First-principles data

ZrMgLi₂SeS₃ (space group Pm) was studied in LDA, where its computed direct band gap equals 0.535 eV.
TlSeS (space group P21/c) was studied in HSE06, where its computed direct band gap equals 1.826 eV and its hole effective mass m_h* harmonically averaged over directions equals 0.465 m_e.
Within HSE06+D3(BJ), C₆H₇NO₃ (space group P2₁/m) (at 6 gigapascals) is found to have a computed direct band gap of 3.963 eV and a hole effective mass m_h* harmonically averaged over directions of 1.612 m_e.
Within BEEF-vdW, Mg3HgZn4Se8 (space group P3m1) (-3% biaxial strain in the (0001) plane, other dimensions held) is found to have a computed direct band gap of 0.607 eV.
Within r2SCAN, Ru₂As₃P (space group Pm) ((001) plane strained biaxially by +2.4%, remaining dimensions unchanged) is found to have a computed direct band gap of 0.862 eV.
Within HSE06, ZnSn₄Se₂Te₃ (space group R3m) is found to have a computed direct band gap of 0.744 eV.
Within HSE06, SnTi₂Ca₂O₈ (space group C2/m) (uniaxial [001] strain of +3%) is found to have a computed direct band gap of 4.785 eV, an E_strain of 7.275 meV per atom and a σ (uniaxial, tension positive) of 6.113 GPa.
PdCs₂S₂ (space group Cmc2₁) (ε_biax = -1.2% in the (100) plane) was studied in evGW0@r²SCAN, where its computed direct band gap equals 3.001 eV.
C₁₆H₂₀S₂ (space group P1̄) (at 4 gigapascals) was studied in rVV10, where its computed direct band gap equals 2.208 eV.
Within HSE06, reidite (ZrSiO₄) (space group I4₁/a) (ε_biax = +0.75% in the (110) plane) is found to have a computed direct band gap of 6.107 eV, a hole effective mass m_h* harmonically averaged over directions of 1.562 m_e, an E_strain of 1.317 meV per atom and a mean biaxial stress (tension positive) of 3.224 GPa.
C₃H₄I₂O₂ (space group P2₁/c) was studied in rVV10, where its computed direct band gap equals 2.422 eV.
Within evGW0@PBEsol, Ga₃AlCu₄O₈ (space group P1) is found to have a computed direct band gap of 1.108 eV.
Within RS-DDH, monoclinic WMgO₄ (uniaxial [010] strain of -1.5%) is found to have a computed direct band gap of 5.631 eV. When WMgO4 (P2/c) is measured, the optical gap is 4.17 eV (at an unstated temperature, by ultraviolet–visible spectroscopy, on a sample made by solid-state reaction).
Al₃Ga₃InAs₇ (space group R3m) was studied in HSE06, where its computed direct band gap equals 1.191 eV and its hole effective mass m_h* harmonically averaged over directions equals 0.247 m_e.
Within HSE06, Zr₂SnSrO₆ (space group R3) (at 4 gigapascals) is found to have a computed direct band gap of 4.037 eV.
Fr9Bi2Sb (space group Immm) was studied in HSE06, where its computed direct band gap equals 0.460 eV.